Simulation summary

Within r2SCAN+U, CdMnO2 (R-3m) is found to have a highest magnetic moment on any atom of 4.29 Bohr magnetons and a magnetic polarization J of 0.00 T.
Within r2SCAN+U, Li3Ni3O8Ti (C2/m) is found to have a highest magnetic moment on any atom of 1.66 Bohr magnetons, a magnetic polarization J of 0.25 T and a FM stabilisation energy against the most favourable competing order of 4 meV per magnetic atom.
Within r2SCAN+U+rVV10, Mn4Ti7O16 (P-1) is found to have a highest magnetic moment on any atom of 3.99 Bohr magnetons, a magnetic polarization J of 0.00 T and a FM stabilisation energy against the most favourable competing order of -28 meV per magnetic atom.
Within r2SCAN+U, NiTeF6 (R-3) is found to have a highest magnetic moment on any atom of 1.75 Bohr magnetons, a magnetic polarization J of 0.00 T and a FM stabilisation energy against the most favourable competing order of -4 meV per magnetic atom.
Within r2SCAN+U, Mn2O6Ta (P42nm) is found to have a highest magnetic moment on any atom of 3.28 Bohr magnetons, a magnetic polarization J of 0.86 T and a FM stabilisation energy against the most favourable competing order of 17.2 meV per magnetic atom.
In experiments on AlCeGe (I41md), the saturation moment per atom is 0.4 μB (in a saturating field, along c, 1.8 K, vibrating-sample magnetometry at 140 kOe). Within DFT (r2SCAN), AlCeGe (I41md) (remark: the magnetic order is undecided) is found to have a highest magnetic moment on any atom of 0.97 Bohr magnetons, a magnetic polarization J of 0.18 T, an absolute value of the spin polarization at EF of 22 % and a FM stabilisation energy against the most favourable competing order of 1 meV per magnetic atom.
Within DFT (r2SCAN), As2CuH4Mn2O10 (P21/c) is found to have a highest magnetic moment on any atom of 4.15 Bohr magnetons, a magnetic polarization J of 0.00 T and a FM stabilisation energy against the most favourable competing order of -2 meV per magnetic atom.
Experimentally, O4PV (Cmcm) has an ordered moment of 0.8 μB (for V, at 2 K, by neutron diffraction, on a powder). Within r2SCAN+U, O4PV (P3121) is found to have a highest magnetic moment on any atom of 1.49 Bohr magnetons, a magnetic polarization J of 0.28 T and a FM stabilisation energy against the most favourable competing order of 2 meV per magnetic atom.
Within r2SCAN+rVV10, TiMnIr2 (Fm-3m) is found to have a highest magnetic moment on any atom of 3.92 Bohr magnetons, a magnetic polarization J of 1.00 T, an absolute value of the spin polarization at EF of 14 % and a FM stabilisation energy against the most favourable competing order of 64 meV per magnetic atom.
In the lab, CoFeGeRu (F-43m) shows a saturation moment per atom of 1.25 μB (5 K, isothermal magnetisation). Within DFT (r2SCAN), CoFeGeRu (P21/m) is found to have a highest magnetic moment on any atom of 3.16 Bohr magnetons, a magnetic polarization J of 1.15 T, an absolute value of the spin polarization at EF of 74 % and a FM stabilisation energy against the most favourable competing order of 39 meV per magnetic atom.
In the lab, BaFeO2.5 (monoclinic vacancy-ordered perovskite, P21/c) shows an ordered moment of 3.8 μB (for Fe, 300 K, neutron powder diffraction). Ba2Fe2O5 (I-42m) was studied in r2SCAN+rVV10, where its highest magnetic moment on any atom equals 3.50 Bohr magnetons, its magnetic polarization J equals 0.00 T and its FM stabilisation energy against the most favourable competing order equals -332.9 meV per magnetic atom.
Within r2SCAN+U+rVV10, AsCl5Mn4 (Pmm2) is found to have a highest magnetic moment on any atom of 4.44 Bohr magnetons, a magnetic polarization J of 0.00 T and a FM stabilisation energy against the most favourable competing order of -79 meV per magnetic atom.